In experiments on FeCr2S4 (Fd-3m) at ambient pressure, the ordered moment is 3.69 μB (for Fe, 4 K, neutron powder diffraction). According to r²SCAN, daubréelite (iron chromium sulfide) (at 2 GPa) has a mean density of states in a window of roughly ±0.4 eV centred on E_F of 0.370 states/eV per atom, a spin polarization near the Fermi level of 98.13 % and a maximum atom-resolved spin moment of 3.283 Bohr magnetons. According to PBE+D3(BJ), Nb2Pt3SSe9 [P3m1, #156] (constrained to the V2Pt3SSe9 lattice) has a mean density of states in a window of roughly ±0.4 eV centred on E_F of 0.427 states/eV per atom.